DFT-PBEsol gives Zn2Si (#225) a volume of 16.4 Å³/atom.

r2SCAN+rVV10 predicts that YPtGe2 (#63) (remark: doubtful: it includes the strain energy of another functional's geometry) has an energy of formation of -0.90 eV/atom.

DFT-r2SCAN gives MgGeSbAs (#81) (2 + 2 superlattice) a volume of 27.8 Å³/atom.

DFT-HSE06 gives fergusonite YNbO4 (C2/c) a calculated band gap of 5.28 eV. Experiment gives it a band gap of 4.4 eV (transmittance).

DFT-r2SCAN predicts that Sr2Ag2AsBi (#156) (remark: doubtful) has an energy of formation of -0.79 eV/atom.

MACE-MPA-0 (machine-learned potential) gives RhSn2 (#64) an energy of formation of -0.43 eV/atom.

DFT-r2SCAN predicts that ZrTiMo2Mg2C2 (#156) (1 + 1 superlattice) has a density of states within about 0.4 eV of the Fermi level of 0.659 states/eV per atom.

DFT-r2SCAN gives Sr2Y2Ag2SeSTe4 (#38) an energy of formation of -1.55 eV/atom.

DFT-HSE06 gives CsRbCd2Sb2 (#99) an elastic constant C44 of 6.94 GPa, a highest zone-centre vibration of the computed cell of 142.6 cm⁻¹, a Poisson's ratio (Hill average) of 0.257, a longitudinal speed of sound in a polycrystal of 2.475 km/s, a transverse speed of sound in a polycrystal of 1.415 km/s and an elastic Debye temperature of 141.5 K.

MS2 gives Sc2SbS (#166) (remark: doubtful: it includes the strain energy of another functional's geometry) an energy of formation of -1.45 eV/atom.

PBEsol+DMFT predicts that La2ZrTiGe2 (#115) has a largest lasting moment of a d shell in the paramagnet of 0.463 μB, a largest instantaneous moment of a d shell of 1.675 μB and a mass enhancement of the quasiparticles of 1.143.

SevenNet-0 (machine-learned potential) predicts that KInO2 (#194) has an energy of formation of -1.61 eV/atom.

DFT-r2SCAN gives Mo6MgCd (#115) (2 + 2 superlattice) a volume of 16.0 Å³/atom.

SCAN+rVV10 gives Mo2Ni3Pt3 (#166) (2 + 2 superlattice) a density of states within about 0.4 eV of the Fermi level of 1.203 states/eV per atom.

PET-OMat-S (machine-learned potential) predicts that La4Pd4CuAg (#51) (2 + 2 superlattice) has an energy of formation of -0.64 eV/atom.

DFT (LDA) predicts that Ba2ZrTiO6 (P4mm) (2 + 2 superlattice) has a calculated band gap of 1.74 eV. In experiments on Ba2ZrTiO6 (alloy, Pm-3m), the band gap is 3.3 eV (diffuse reflectance).